Computed values

## 3R-copper indium oxide, (11-20) slab, 5.0 Å thick film
vdW-DF-cx results
ionization potential: 4.7 eV

## CsSrCl3 (space group Cmcm), (110) surface, 4.1 Å film
DFT (PBEsol) results
ionization potential: 6.4 eV

## boron monophosphide (BP), slab cut parallel to the (110) plane, ca. 11 Å thick
PBE0@PBE results
ionization potential: 6.3 eV

## γ-GaSe (space group R3m), sheet, 1 layer
r2SCAN+D3(BJ) results
ionization potential: 6.1 eV
measured: GaSe (P-6m2): ionisation energy = 5.4 eV (ultraviolet photoemission in ultrahigh vacuum)

## Sn₂NiPtHf₂ (space group R3m), (11-20) slab, 4.4 Å thick film
DFT (PBEsol) results
ionization potential: 4.2 eV

## rutile tin(IV) oxide, (001) slab, 8.0 Å thick film
PBEsol+D3 results
ionization potential: 6.4 eV
measured: SnO2 (rutile, P42/mnm): ionisation energy = 8.5 eV

## CuTe₂Br (space group P2₁/c), (010) slab, 7.2 Å thick film
DFT (PBE) results
ionization potential: 5.4 eV

## gallium monosulfide (GaS), ultrathin sheet
HSE06@PBE results
ionization potential: 6.7 eV

## ordered Hf₀.₅Zr₀.₅O₂ (space group P2₁), (100) slab, 15.1 Å thick film
HSE06@PBE results
ionization potential: 8.4 eV

## ScYN₂ (space group P4/mmm), (110) slab, 11.8 Å thick film
BLYP results
ionization potential: 3.0 eV

## marcasite-type osmium diphosphide (space group Pnnm), (010) slab, 11.8 Å thick film
DFT (PBEsol) results
ionization potential: 5.4 eV

## HgCd₂S₂Se (space group P3m1), (11-20) slab, 8.6 Å thick film
HSE06@PBE results
ionization potential: 6.4 eV